Calculated properties

W4Mo3 in Fmm2, -0.5% biaxial strain in the (001) plane | PET-OMAD-S (machine-learned potential) | strain energy per atom 1.044 meV per atom | mean in-plane stress σ_∥ (positive = tensile) -2.173 GPa
AlGaN₂ in P3m1 | HSEsol | computed smallest valence-to-conduction band gap at the same k-point 4.183 eV
lanthanum lutetium oxide in P3m1 | r²SCAN | heat of formation -3.73 eV per atom
CaMg2Bi2 in P-3m1, -0.5% biaxial strain in the (0001) plane | PET-OMAD-S (machine-learned potential) (remark: without LO-TO splitting) | highest phonon wavenumber at q = 0 (without LO–TO splitting) 233 cm⁻¹
Rb2TlSbCl6 in Fm-3m | PBE | computed smallest valence-to-conduction band gap at the same k-point 1.256 eV
GeBiSb₃S₇ in P3m1, under an applied pressure of 1 GPa | LDA | mean atomic volume 22.0 Å3/atom
Si2GeO6 in C222, +0.8% uniaxial strain along [100] | PBE+D3 | mean atomic volume 14.8 Å3/atom
Y₆ScInN₈ in P2/m | PBEsol | electron effective mass m* 0.21 m_0
SnS2, sheet | PBEsol+D3 | E_vac − E_VBM 6.71 eV
MgZnO₂ in P3m1, +1.5% (0001) biaxial strain | GW (G0W0 from PBE) | computed smallest valence-to-conduction band gap at the same k-point 3.382 eV [experiment: MgZnO2 (alloy, P63mc): band gap = 4.5 eV (film)]
ZnSn3O4, sheet, on the lattice of CdSn3O4 | HSE06 (remark: doubtful) | conduction band minimum below the vacuum level 2.35 eV
K2ScCuI6 in Fm-3m | PBE (remark: doubtful: it includes the strain energy of another functional's geometry) | heat of formation -1.22 eV per atom